Simulation summary

crystal & symmetry & case & method & remark & result & observed \\
\hline
ThP2S6 & P42/m & neutral P vacancy, 36-atom cell & HSE & - & computed largest energy gap near the Fermi level 1.782 eV; computed HOMO-LUMO energy gap ΔE$_{HL}$ 1.782 eV; cell spin magnetic moment 1 μ_B; largest atomic spin magnetic moment 0.247 μ_B & - \\
monoclinic K$_{2}$H$_{2}$VOF$_{5}$ & C2/c, no. 15 & - & HSE & doubtful & computed largest energy gap near the Fermi level 3.588 eV & - \\
CaMg2Ti2O7 & Imm2 & - & DD-r2SCANH & - & computed largest energy gap near the Fermi level 4.818 eV; computed HOMO-LUMO energy gap ΔE$_{HL}$ 4.818 eV & - \\
monoclinic ordered Cd$_{0.75}$Zn$_{0.25}$Te & Pm, no. 6 & $\mathrm{V_{Cd}}^{×}$ (site 3 of 3), 32-atom cell & SCAN0 & - & computed largest energy gap near the Fermi level 1.438 eV & - \\
rhombohedral NiCdC$_{2}$O$_{6}$ & R$\bar{3}$, no. 148 & $\mathrm{V_{C}}^{×}$, 40-atom cell & revM11 & doubtful: the run may have ended in a false, metastable or unconverged electronic or spin state & computed largest energy gap near the Fermi level 4.642 eV; computed HOMO-LUMO energy gap ΔE$_{HL}$ 4.642 eV; cell spin magnetic moment 8 μ_B; largest atomic spin magnetic moment 1.770 μ_B & - \\
cubic perovskite MnTlCl$_{3}$ & - & - & r2SCAN+rVV10 & - & computed largest energy gap near the Fermi level 3.643 eV; computed HOMO-LUMO energy gap ΔE$_{HL}$ 3.643 eV & - \\
tetragonal VLaO$_{4}$ & - & $\mathrm{Ce_{V}}$, 1 in 6 & GGA-PBEsol & - & computed largest energy gap near the Fermi level 1.922 eV; computed HOMO-LUMO energy gap ΔE$_{HL}$ 0.000 eV & undoped VLaO4 (monoclinic monazite, P21/c): band gap 3.4 eV (powder, 300 K, diffuse reflectance) \\
geikielite (TiMgO$_{3}$) & - & $\mathrm{Be_{Mg}}$, 1 in 8 & SCAN+rVV10 & - & computed largest energy gap near the Fermi level 3.865 eV; computed HOMO-LUMO energy gap ΔE$_{HL}$ 3.865 eV & undoped TiMgO3 (R-3): band gap 3.7 eV (298 K) \\
tetragonal ordered Cd$_{0.25}$Hg$_{0.25}$Zn$_{0.5}$Te & P$\bar{4}$m2, no. 115 & - & r2SCAN+D3(BJ)-ATM & - & computed largest energy gap near the Fermi level 0.933 eV; computed HOMO-LUMO energy gap ΔE$_{HL}$ 0.933 eV & - \\
hexagonal BaKSb & P6$_{3}$/mmc, no. 194 & - & GGA-PBEsol & - & computed largest energy gap near the Fermi level 0.236 eV; computed HOMO-LUMO energy gap ΔE$_{HL}$ 0.236 eV & - \\
trigonal ordered In$_{0.5}$Ga$_{0.5}$P & P3m1, no. 156 & $\mathrm{V_{In}}^{×}$, 36-atom cell & PBE0 & doubtful & computed largest energy gap near the Fermi level 0.833 eV; cell spin magnetic moment 1 μ_B & undoped In0.5Ga0.5P (alloy): band gap 1.99 eV (13 K, direct) \\
α-Bi$_{2}$Se$_{3}$ & - & $\mathrm{Na_{Bi}}$, 1 in 14 & rVV10 & - & computed largest energy gap near the Fermi level 0.419 eV; computed HOMO-LUMO energy gap ΔE$_{HL}$ 0.000 eV & undoped Bi2Se3 (tetradymite, R-3m): band gap 0.27 eV (298 K) \\
orthorhombic SiO$_{2}$ & Ibam, no. 72 & $\mathrm{Se_{O}}$ (site 1 of 2), 1 in 36 & HSE & - & computed largest energy gap near the Fermi level 5.620 eV; computed HOMO-LUMO energy gap ΔE$_{HL}$ 5.620 eV & undoped SiO2 (amorphous, fused silica): band gap 8.9 eV \\
tetragonal AgCsO & I4/mmm, no. 139 & - & DD-PBE0 & - & computed largest energy gap near the Fermi level 3.645 eV; computed HOMO-LUMO energy gap ΔE$_{HL}$ 3.645 eV & - \\
rhombohedral SnCdNa$_{2}$Cl$_{6}$ & R3, no. 146 & $\mathrm{Sn_{Na}}^{×}$ (site 2 of 2), 30-atom cell & HSE & doubtful: the cell may not be fully relaxed & computed largest energy gap near the Fermi level 2.697 eV; computed HOMO-LUMO energy gap ΔE$_{HL}$ 0.497 eV; largest atomic spin magnetic moment 0.286 μ_B & - \\
NpSeO$_{5}$ & - & $\mathrm{Sc_{Np}}$ in a sheet, 1 in 4 & HSE & - & computed largest energy gap near the Fermi level 2.487 eV; computed HOMO-LUMO energy gap ΔE$_{HL}$ 2.487 eV; cell spin magnetic moment 0.000 μ_B; largest atomic spin magnetic moment 0.000 μ_B & - \\